Simulation summary

| Crystal | Space group | Case | Functional | Remark | Highest optical phonon frequency at Γ [cm-1] | expt. |
|---|---|---|---|---|---|---|
| TlBr | - | 2D slab | PET-OMAD-S (machine-learned potential) | without LO-TO splitting | 107 | - |
| Ga$_{3}$AlN$_{4}$ | #215 | biaxially strained by +1.6% in the (001) plane, cell otherwise fixed | PBEsol | without LO-TO splitting | 667 | - |
| KSbS$_{2}$ | #166 | - | LDA | without LO-TO splitting | 258 | - |
| WMoO$_{6}$ | #99 | -1.6% (001) biaxial strain | PBEsol | without LO-TO splitting | 1060 | - |
| Ga$_{5}$AlP$_{6}$ | #21 | -2.4% (001) biaxial strain | r2SCAN | without LO-TO splitting | 461 | - |
| HfTe$_{2}$ | #164 | - | r²SCAN+rVV10 | without LO-TO splitting | 181 | - |
| Co2SSb2O | Pm | - | PET-OMAD-S (machine-learned potential) | without LO-TO splitting | 401 | - |
| MoN | #186 | - | PBEsol | without LO-TO splitting | 718 | - |
| TiN | #225 | with the lattice vectors of HfN | PBE | without LO-TO splitting | 292 | - |
| Ta$_{2}$Si$_{2}$CGe$_{3}$ | #35 | - | PET-MAD-S 1.6 (machine-learned potential) | without LO-TO splitting | 751 | - |
| layered CoLiO2 | - | - | PBEsol | without LO-TO splitting | 586 | highest zone-centre phonon 595 cm⁻¹ (rhombohedral layered, Raman spectroscopy) |
| SnSi$_{2}$Ge$_{3}$ | #119 | +1% (001) biaxial strain | GFN1-xTB (tight binding) | without LO-TO splitting | 334 | - |
| Li2TaPO6 | P4/m | at 2 GPa | MACE-MPA-0+D3(BJ) (machine-learned potential) | without LO-TO splitting | 917 | - |
| CrMoN$_{2}$ | #25 | - | SevenNet-0 (machine-learned potential) | without LO-TO splitting | 649 | - |
| CuSe | #129 | under uniaxial strain of +0.8% in the [110] direction | r²SCAN+rVV10 | without LO-TO splitting | 238 | unstrained CuSe (hexagonal CuSe, P63/mmc): highest zone-centre phonon 262 cm⁻¹ (powder, micro-Raman spectroscopy) |
| RuNi | #123 | - | LDA | without LO-TO splitting | 249 | - |
| YGa$_{3}$N$_{4}$ | #65 | - | MACE-MPA-0 (machine-learned potential) | without LO-TO splitting | 633 | - |
| B2 MgAg | - | -1.5% (111) biaxial strain | EAM (force field) | without LO-TO splitting | 255 | - |
| KCo$_{2}$Mg$_{9}$ | #191 | - | MACE-MPA-0 (machine-learned potential) | without LO-TO splitting | 284 | - |
| Y$_{2}$InAs$_{3}$ | #187 | - | PET-MAD-S 1.6 (machine-learned potential) | without LO-TO splitting | 215 | - |
| WMoSe$_{4}$ | #187 | - | GFN1-xTB (tight binding) | doubtful: it relaxed to a cell whose proportions differ from the given one's by over 8%; without LO-TO splitting | 305 | - |
| KHgCO$_{3}$F | #187 | - | PET-OMat-S (machine-learned potential) | without LO-TO splitting | 1361 | - |
| beta-BiI | #12 | - | r²SCAN+D3(BJ) | without LO-TO splitting | 132 | highest zone-centre phonon 115 cm⁻¹ (polarised Raman at room temperature) |
| RbLaS2 | R-3m | -2.4% biaxial strain parallel to (10-10) | r2SCAN | without LO-TO splitting | 249 | - |